crystal & space group & system & functional & remark & maximum zone-center phonon frequency (no LO-TO splitting) [cm-1] & expt. \\
\hline
MgBeGe2P4 & I-4 & - & r2SCAN meta-GGA & without LO-TO splitting & 521 & - \\
Mg3ZnSeTe3 & Cm & +1.5% biaxial strain in the (100) plane, other dimensions held & r2SCAN meta-GGA & without LO-TO splitting & 279 & - \\
hexagonal tungsten monohydride & P6$_{3}$/mmc, hexagonal & - & DFT (PBEsol) & without LO-TO splitting & 1053 & - \\
monoclinic WGeSi & C2/c, monoclinic & - & PET-OMat-S (machine-learned potential) & without LO-TO splitting & 355 & - \\
tetragonal barium lanthanum manganese oxide BaLaMnO$_{4}$ & I4mm, tetragonal & - & r2SCAN meta-GGA & without LO-TO splitting & 564 & - \\
orthorhombic indium niobate & Pnc2, orthorhombic & +2.4% biaxial strain parallel to (001), zero out-of-plane strain & DFT (PBEsol) & without LO-TO splitting & 787 & unstrained InNbO4 (P2/c): highest zone-centre phonon = 817 cm⁻¹ (powder, Raman spectroscopy) \\
tetragonal rubidium sodium magnesium arsenide RbNaMg$_{2}$As$_{2}$ & P4mm, tetragonal & - & HSE06 hybrid DFT & without LO-TO splitting & 305 & - \\
tetragonal intermetallic TaVIr$_{2}$ & I-4m2, tetragonal & - & HSE06 hybrid DFT & without LO-TO splitting & 288 & - \\
CsNa₂RhCl₆ & R-3, No. 148 & P = 2 GPa & DFT (PBEsol) & without LO-TO splitting & 334 & - \\
trigonal intermetallic Sc$_{3}$Ag$_{2}$Al & P-3m1, trigonal & - & DFT (PBEsol) & without LO-TO splitting & 293 & - \\
Ge5 S1 Se1 Te3 & R3m & - & MACE-MPA-0 (machine-learned potential) & doubtful: it relaxed to a cell whose proportions differ from the given one's by over 8%; without LO-TO splitting & 274 & - \\
hexagonal CdPbSSe & P6$_{3}$mc, hexagonal & pressurized to 1 GPa & r2SCAN+rVV10 & without LO-TO splitting & 230 & - \\